Computed values

## metacinnabar (HgS), biaxially strained by +0.75% in the (001) plane
HSE06 hybrid DFT results
calculated bandgap: 0.37 eV
observed: HgS (F-43m): optical gap 0.54 eV (film, absorption edge from transmission and reflection)

## C<sub>40</sub>H<sub>24</sub>S<sub>2</sub> in P-1, triclinic, 1 GPa
SCC-DFTB+LJ (tight binding) results
calculated bandgap: 0.99 eV
observed: C40H24S2 (P-1): optical gap 1.81 eV (film, UV-vis absorption onset)

## MoW2Se3Te3 in P3m1
r2SCAN meta-GGA results
remark: doubtful: it includes the strain energy of another functional's geometry
heat of formation: -0.16 eV atom⁻¹

## La1 Pd1 Si2 in Cmcm, orthorhombic, +2.25% equibiaxial strain in (001), other strain components zero
CHGNet 0.3.0 (machine-learned potential) results
E<sub>strain</sub>: 13.74 meV atom⁻¹
half-trace of the in-plane stress tensor (compression negative): 4.653 GPa

## Fe4CoPb2 in R-3m
PBEsol+DMFT results
largest local d moment surviving at long times in the paramagnet: 2.248 μB
largest instantaneous d-electron local moment: 2.560 μB

## Ge1 In1 Mn1 in P4/nmm, tetragonal
DFT-LDA results
remark: doubtful: it includes the strain energy of another functional's geometry
heat of formation: 0.06 eV atom⁻¹

## H2 La2 S1 Te1 in P-3m1, trigonal, +3% [1-100] uniaxial strain
GW (G0W0 from r²SCAN) results
calculated bandgap: 2.90 eV

## Co1 Ta2 in I4/mcm, tetragonal
DFT (PBEsol) results
cell volume per atom: 15.0 Å^3/atom
observed: volume 15.49 Å³/atom (diffraction)

## Hf1 S6 Ti2 in P-31m, trigonal
r²SCAN+D3(BJ) results
heat of formation: -1.67 eV atom⁻¹

## Al3 Ni5 in P3m1, trigonal
PET-OMat-S (machine-learned potential) results
heat of formation: -0.14 eV atom⁻¹

## C1 Fe2 Ge2 Hf1 Y1 in Cm, monoclinic, 7.5 GPa
WC results
average DOS within approximately ±0.2 eV of the Fermi level: 0.504 states/eV per atom

## Cd2As3I in C2/c, +1% biaxial strain in the (010) plane
DFT (PBEsol) results
harmonic mean of the directional hole effective masses: 0.489 mₑ
E<sub>strain</sub>: 0.863 meV atom⁻¹
half-trace of the in-plane stress tensor (compression negative): 0.619 GPa

## B1 Ga1 N2 in P-4m2, tetragonal, -1% [110] uniaxial strain
SCAN+rVV10 results
calculated minimum vertical band gap: 3.874 eV

## Sn1 Ti2 in P6<sub>3</sub>/mmc, hexagonal, under +3.6% shear between [1-100] and [0001]
HSE06 hybrid DFT results
E<sub>strain</sub>: 4.740 meV atom⁻¹
shear stress σ<sub>s</sub>: 2.260 GPa

## Pb3Sn2Se5 in I4/mmm, +1% biaxial strain in the (001) plane
vdW-DF2 results
cell volume per atom: 32.8 Å^3/atom

## Y2Pt4In3 in P-3m1
HLE17 results
average DOS within approximately ±0.2 eV of the Fermi level: 0.480 states/eV per atom

## Hg2 Mg3 Se5 in I-4m2, tetragonal
r2SCAN meta-GGA results
cell volume per atom: 27.5 Å^3/atom

## Cr5 V3 in Cmmm, orthorhombic
r2SCAN meta-GGA results
average DOS within approximately ±0.2 eV of the Fermi level: 0.582 states/eV per atom

## SnSe in P21/m
SOGGA results
harmonic mean of the directional hole effective masses: 0.162 mₑ
observed: SnSe (orthorhombic, Pnma): hole mass 0.15 m_e (density-of-states)

## Au3 Y1 Zr2 in P4/mmm, tetragonal
DFT (PBEsol) results
average DOS within approximately ±0.2 eV of the Fermi level: 1.037 states/eV per atom

## Ga5P4As in R-3m
r2SCAN meta-GGA results
cell volume per atom: 17.2 Å^3/atom

## Mn1 Ni5 P1 in P4/mmm, tetragonal
DFT (PBEsol) results
average DOS within approximately ±0.2 eV of the Fermi level: 0.424 states/eV per atom
DOS spin polarization near E<sub>F</sub>: 60.69 %
highest spin magnetic moment among all atomic sites: 3.323 μB
magnetocrystalline anisotropy energy (positive for an easy axis): -0.008 meV atom⁻¹
magnetocrystalline anisotropy energy density (positive for an easy axis): -0.118 MJ/m³
element-resolved orbital moment for the most magnetic element: 0.013 μB

## Au1 Ni1 Zr2 in Pmc2<sub>1</sub>, orthorhombic
DFT (PBEsol) results
heat of formation: -0.49 eV atom⁻¹

## Au1 In1 Mn1 in I4mm, tetragonal
PET-OMat-S (machine-learned potential) results
cell volume per atom: 18.5 Å^3/atom